Calculated properties

Sc2InAl3Mg3O12 (Cm); PBEsol; average volume per atom 10.9 Å^3/atom
ScNbC2 (R-3m, rhombohedral); MACE-MPA-0 (machine-learned potential); average volume per atom 12.0 Å^3/atom
Co2AgPd (P2/m, monoclinic), ferromagnetic order; PBE; average volume per atom 14.0 Å^3/atom
GaNiO3 (R-3, rhombohedral); PET-OMat-S (machine-learned potential) (remark: not the ground state); average volume per atom 9.9 Å^3/atom
Ga2InBN4 (P3m1); r²SCAN+rVV10; average volume per atom 10.3 Å^3/atom
InAl2Bi3 (P3m1); PBE; average volume per atom 35.6 Å^3/atom
BaZrO3 (I4/mcm), -0.5% uniaxial strain along [001]; PBEsol; average volume per atom 14.6 Å^3/atom; vs experiment: unstrained BaZrO3 (Pm-3m): volume = 14.73 Å³/atom (diffraction)
CdMnTe2 (P4/mmm, tetragonal); PBE (remark: not the ground state); average volume per atom 26.8 Å^3/atom
IrGe (Pnma); TPSS; average volume per atom 15.7 Å^3/atom; vs experiment: volume = 15.37 Å³/atom (diffraction)
In3PAsSb (Cm, monoclinic); PET-OMat-S (machine-learned potential); average volume per atom 30.8 Å^3/atom
RbAgAu6S4 (Cm, monoclinic); PBE; average volume per atom 27.7 Å^3/atom
TaNb2N3 (Immm, orthorhombic); r²SCAN; average volume per atom 10.8 Å^3/atom